Calculated properties

compound; symmetry; case; theory; result; experiment
CaF2-type cobalt disilicide; -; (110) plane strained biaxially by +1%; DFT (LDA); volume 12 Å³ per atom; unstrained CoSi2 (Fm-3m): volume = 12.87 Å³/atom (diffraction)
tetragonal CuAl5; No. 123; -; r²SCAN+rVV10; "Drude plasma energy (mean over directions) 9.921 eV; Drude plasma energy (in the basal plane) 10.33 eV; Drude plasma energy (along c) 9.059 eV; resistivity times mean free path, ρλ (mean over directions) 6.576 10⁻¹⁶ Ω m²; resistivity times mean free path, ρλ (in the basal plane) 6.232 10⁻¹⁶ Ω m²; resistivity times mean free path, ρλ (along c) 7.394 10⁻¹⁶ Ω m²"; -
orthorhombic La4Zn4Ge2InSn; No. 44; -; HSE12s; density of states within about 0.4 eV of the Fermi level 0.617 states/eV per atom; -
Ru2Cu2Zn3Cd; Fmmm; +2% biaxial strain in the (001) plane, other dimensions held; DFT (r2SCAN); lowest optical phonon at the zone centre (negative if imaginary) 54.88 cm⁻¹; -
rhombohedral TlSnBr3; No. 148; -; hybrid DFT (HSE06); calculated band gap 3.1 eV; -
cubic CaPdCu4; No. 216; constrained to the CaPdAg4 lattice; DFT (r2SCAN); calculated band gap 0.0 eV; -
hexagonal Zr3IrNi2Zn3; No. 189; -; hybrid DFT (HSE06); calculated band gap 0.0 eV; -
Pb2SnSeTe2; Imm2; -; DFT (LDA); energy of formation -0.4 eV per atom; -